| formula | space group | case | method | remark | result | observed |
|---|---|---|---|---|---|---|
| manganese bromide (MnBr2) | P-3m1, no. 164 | - | r2SCAN+U+rVV10 | - | local spin moment on Mn 4.57 μ_B | ordered moment 5 μB (CdI2 type, for Mn) |
| zero-dimensional perovskite Cs4PbBr6 | - | - | AM05 | - | volume 44.4 A^3/atom | volume 42.84 Å³/atom (diffraction) |
| K3Ta2AsSe11 | Cc, no. 9 | - | r2SCAN+rVV10 | - | volume 27.6 A^3/atom | volume 27.78 Å³/atom (diffraction) |
| L12 ZrRh3 | - | - | HSEsol | - | lattice parameter along the a axis 3.880 Å | a = 3.92 Å (diffraction) |
| Pb2NbO2(SeO3)2Cl | P21, no. 4 | on the r2SCAN structure | r2SCAN with independent particles and HSE06's gap, where absorption reaches 1 per μm | by direct transitions alone, 0.66 eV above the indirect gap | theoretical optical gap E_opt 4.25 eV | Pb2NbO2(SeO3)2Cl (monoclinic): band gap 3.67 eV |
| rock-salt EuO | - | - | rVV10 | - | local spin moment on Eu 6.54 μ_B | ordered moment 6.9 μB (rock salt, for Eu) |
| Co2FeGa intermetallic | Fm-3m, no. 225 | - | vdW-DF3-opt2 | - | volume 11.4 A^3/atom | volume 11.80 Å³/atom (diffraction) |
| half-Heusler YNiSb | - | - | r2SCAN+rVV10 | - | lattice parameter along the a axis 6.306 Å | a = 6.312 Å (diffraction) |
| monoclinic Cu2GeS3 | Cc | on the r2SCAN structure | HISS | - | theoretical minimum direct band gap 1.67 eV | band gap 1.59 eV (exciton photoluminescence) |
| phenacite-type Li2WO4 | - | - | optB86b-vdW | - | heat of formation -2.38 eV atom⁻¹ | formation enthalpy -1604 kJ/mol (trigonal) |
| zirconium iodide (ZrI3) | Pmmn, no. 59 | - | revTPSS | it relaxed far from the starting structure | theoretical VBM–CBM gap 0.27 eV | - |
| Pd(IO3)2 | Pbca, no. 61 | - | DFT-HSE06 | - | theoretical minimum direct band gap 3.22 eV | - |
| AuCu3-type YbIn3 | - | - | BEEF-vdW | - | heat of formation -0.32 eV atom⁻¹ | - |
| Bi12SiO20 | I23, no. 197 | - | DFT-HSE06 | - | lattice parameter along the a axis 10.168 Å | a = 10.104 Å (cubic, 296 K) |
| RbFeMo2O8 | P-3m1 | - | PBE+D3 | D3 may have made this false; in its own antiferromagnetic order | net spin moment 0.00 μB/atom | - |
| RbSc(SeO3)2 | P63mc, no. 186 | on the r2SCAN structure | DFT-HSE06 | - | theoretical VBM–CBM gap 5.92 eV | optical gap 4.9 eV (298 K, UV-vis diffuse reflectance) |
| rock-salt CsH | Fm-3m, no. 225 | - | AM05 | - | theoretical minimum direct band gap 2.31 eV | band gap 4.4 eV (at zero pressure) |
| LaAu | Pnma | - | DFT-PBEsol | - | volume 26.4 A^3/atom | - |
| wolframite InTaO4 | P2/c, no. 13 | - | RPBE | - | G_iso 63.5 GPa; Young's modulus (isotropic average) 168 GPa; Poisson's ratio of a randomly oriented polycrystal 0.320; elastic stiffness c11 228 GPa; elastic stiffness c12 120 GPa; elastic stiffness c13 125 GPa | - |
| CsSCN | Pnma, no. 62 | - | optB88-vdW | - | lattice parameter along the a axis 7.939 Å; unit-cell edge length b 6.207 Å; unit-cell parameter c 8.339 Å | a = 7.978, b = 6.332, c = 8.332 Å (diffraction, on the paper's own axes) |
| rock-salt CsF | Fm-3m, no. 225 | on the r2SCAN structure | r2SCAN with independent particles and HSE06's gap, at 589 nm | - | index of refraction 1.53; double refraction 0.000 | refractive index 1.478 (at 589.3 nm, immersion method) |
| orthorhombic GeSe | - | - | optB88-vdW | - | heat of formation -0.26 eV atom⁻¹ | formation enthalpy -50.3 kJ/mol (298.15 K) |
| CrS | C2/c | - | DFT-r2SCAN | in its own antiferromagnetic order | net spin moment 0.00 μB/atom | - |
| NdAlO3 perovskite | R-3c, no. 167 | - | DFT (LDA) | - | electronic part of the relative permittivity (ε_el) 4.59 | - |